Simulation summary

[r2SCAN+rVV10] La2Ni2Ga (space group P4/mbm), (100) surface, 7.2 Å film: density of electronic states g(E) within roughly 0.2 eV on either side of the Fermi level = 0.658 states/eV per atom
[optPBE-vdW] RuTlF6 (space group R-3m), (11-20) surface, 11.5 Å film: maximum spin magnetic moment on a single atom = 2.067 μ_B
[DFT (r2SCAN)] TiAu (space group No. 123): density of electronic states g(E) within roughly 0.4 eV on either side of the Fermi level = 1.172 states/eV per atom
[DFT (PBEsol)] SrTiO3 (space group No. 148), (11-20) slab, 10.7 Å thick: EA = 2.36 eV [lab value: SrTiO3 (perovskite, Pm-3m): electron affinity 4.1 eV (single crystal)]
[DFT (PBEsol)] Mg2Cr3GaS8 (space group R-3m), neutral Mg-on-Cr antisite, 28-atom cell (remark: not the ground state): calculated largest spacing between adjacent energy levels near the Fermi level = 0.322 eV, calculated gap between the highest occupied and lowest unoccupied levels = 0.000 eV
[r2SCAN+D3(BJ)] NaTaBr6 (space group C2/m), sheet, 1 layer: cleavage energy = 0.20 J m⁻²
[hybrid DFT (HSE06)] wolframite-type ScNbO4, point defect Hf_Nb, sublattice concentration 1/4: calculated largest spacing between adjacent energy levels near the Fermi level = 4.519 eV, calculated gap between the highest occupied and lowest unoccupied levels = 0.264 eV, total spin magnetic moment of the cell = 1 μ_B, maximum spin magnetic moment on a single atom = 0.222 μ_B [lab value: undoped ScNbO4 (monoclinic wolframite-type, P2/c): band gap 4.8 eV (powder, UV-vis diffuse reflectance)]
[rVV10] HfZrTaSe6 (space group No. 156): density of electronic states g(E) within roughly 0.4 eV on either side of the Fermi level = 0.309 states/eV per atom
[r2SCAN-L] Pd5InGe (space group No. 123): density of electronic states g(E) within roughly 0.4 eV on either side of the Fermi level = 0.379 states/eV per atom
[AM05] ordered Cd0.5Zn0.5Te (space group No. 156), point defect Te_Zn^{×}, relative to the pure elements, supercell of 36 atoms (remark: doubtful: it includes the strain energy of another functional's geometry): formation energy E_f = 2.12 eV
[DFT (LDA)] HfSn3O8 (space group No. 3), point defect F_O (site 4 of 4), sublattice concentration 1/16 (remark: doubtful: it includes the strain energy of another functional's geometry): substitution energy = 0.79 eV
[PET-MAD-S 1.6 (machine-learned potential)] Mg4CuIn (space group No. 15), point defect Li_Mg (13-fold site), sublattice concentration 1/16: substitution energy = -0.15 eV
[DFT (r2SCAN)] ordered AlAs0.6P0.2Sb0.2 (space group No. 8): mh* (harmonic average over directions) = 0.345 m_0, G_VRH = 43.40 GPa, VRH-averaged elastic modulus E = 108.9 GPa, mixing energy relative to Al5As4Sb and Al5P4Sb in the Imm2 structure = 2.212 meV atom⁻¹, polycrystalline Poisson's ratio ν (Hill average) = 0.254, hardness (Vickers, empirical estimate) = 6.553 GPa
[HSEsol] monoclinic Cu2SiS3 (space group Cc), (010) surface, 5.5 Å film: calculated VBM–CBM gap = 0.48 eV [lab value: bulk Cu2SiS3 (Cc): band gap 2.56 eV (powder)]
[hybrid DFT (HSE06)] In2AlP3 (space group No. 156), point defect Sn_In (site 3 of 4), sublattice concentration 1/16: calculated largest spacing between adjacent energy levels near the Fermi level = 1.606 eV, calculated gap between the highest occupied and lowest unoccupied levels = 0.000 eV
[DFT (r2SCAN)] ordered Hf0.875Ti0.125C (space group No. 12), point defect Sc_Hf (site 4 of 4), sublattice concentration 1/14: density of electronic states g(E) within roughly 0.4 eV on either side of the Fermi level = 0.151 states/eV per atom
[GAM] Co4Ni (space group No. 71), (001) slab, 6.1 Å thick: magnetic moment = 1.60 μB/atom
[HSE12] MoRh4 (space group No. 87), (110) slab, 4.3 Å thick (remark: doubtful: it includes the strain energy of another functional's geometry): surface energy σ = 2.73 J m⁻²
[WC] HfPdIn2 (space group No. 123): density of electronic states g(E) within roughly 0.4 eV on either side of the Fermi level = 0.426 states/eV per atom
[DFT (LDA)] MgSnP (space group No. 129), (100) slab, 4.4 Å thick (remark: doubtful): density of electronic states g(E) within roughly 0.2 eV on either side of the Fermi level = 0.215 states/eV per atom
[DFT (r2SCAN)] Ta3Mo5 (space group I4mm), neutral Mo vacancy (site 4 of 4), 32-atom cell: average outward relaxation of the first-neighbor shell around the defect = -0.028 Å, maximum host-atom displacement = 0.121 Å
[BLYP] ordered Mg0.375Zn0.625S0.625Se0.375 (space group No. 6), point defect In_Zn (site 4 of 5), sublattice concentration 1/10: calculated largest spacing between adjacent energy levels near the Fermi level = 1.430 eV, calculated gap between the highest occupied and lowest unoccupied levels = 0.000 eV
[DFT (PBEsol)] ordered In2Te0.25Se0.25S0.5 (space group No. 8): cell volume per atom = 25.7 Å³/atom
[MS1] IrTe5 (space group No. 12), (010) slab, 10.2 Å thick: density of electronic states g(E) within roughly 0.2 eV on either side of the Fermi level = 0.546 states/eV per atom